Q: What does r2SCAN+SOC give for Nb6Ru7 (R-3m)?
A: The density of states within about 0.4 eV of the Fermi level is 1.116 states/eV per atom.

Task: estimate the PBEsol result for the neutral H_i defect in YWO4 (C2/c, monoclinic) (24-atom simulation cell, with respect to the elemental phases).
Answer: defect formation energy 0.16 eV

Q: What does WC give for BaAgVTe3 (P2_1/m, monoclinic)?
A: The density of states within about 0.4 eV of the Fermi level is 0.579 states/eV per atom, the spin polarisation near the Fermi level is 83.43 % and the largest spin moment on one atom is 2.032 μB.

Task: estimate the B1WC result for the neutral Rb_i defect in RbMgIrCl6 (P312, trigonal) (calculated in a cell of 27 atoms).
Answer: calculated widest gap near the Fermi level 2.536 eV, net spin moment of the cell 1 μB and largest spin moment on one atom 0.228 μB

Q: What does LDA give for a (110)-oriented Bi2OSF2 surface (Pmc2_1, orthorhombic) (film 10.3 angstroms in thickness)?
A: The ionization energy is 6.85 eV.

Task: estimate the GAM result for a sheet of PtTe2 (C2/m, monoclinic) (number of layers: 3).
Answer: work function 4.36 eV
Measurements on PtTe2 (1T, P-3m1) find a work function of 4.65 eV (single crystal, (001) face, ultraviolet photoelectron spectroscopy).

Q: What does PBEsol give for a (100)-oriented SrAuCuGe2 surface (I-4m2, tetragonal) (film 6.5 angstroms in thickness)?
A: The density of states within about 0.2 eV of the Fermi level is 0.490 states/eV per atom.

Task: estimate the PBEsol result for the (010) surface of EuCl2 (Pnma) (4.4 Å film).
Answer: electron affinity 2.53 eV

Task: estimate the HSE06 result for B substituting for Ge in Mg2GeO4 (Fd-3m) (1 in 8) (remark: doubtful: the cells may be in different spin or electronic states, so their differences needn't come from the stated change).
Answer: calculated widest gap near the Fermi level 3.889 eV and calculated gap between filled and empty levels 0.723 eV
When Mg2GeO4 (spinel, Fd-3m) is measured, the optical gap is 5.1 eV (film, spectroscopic ellipsometry).

Q: What does r2SCAN give for Co2Pt3 (I4/mmm, tetragonal)?
A: The net moment is 1.05 μB/atom.

Q: What does PET-MAD-S 1.6 (machine-learned potential) give for Y4AuAl3 (P4/mmm, tetragonal)?
A: The shear modulus (Hill average) is 34.50 GPa, the Young's modulus (Hill average) is 88.04 GPa, the elastic constant C11 is 95.72 GPa, the elastic constant C12 is 49.58 GPa, the elastic constant C13 is 54.30 GPa and the elastic constant C33 is 82.69 GPa.

Task: estimate the r2SCAN result for a sheet of WMo4S4Se6 (Cm) (1 layer) (remark: doubtful).
Answer: ionization energy 5.86 eV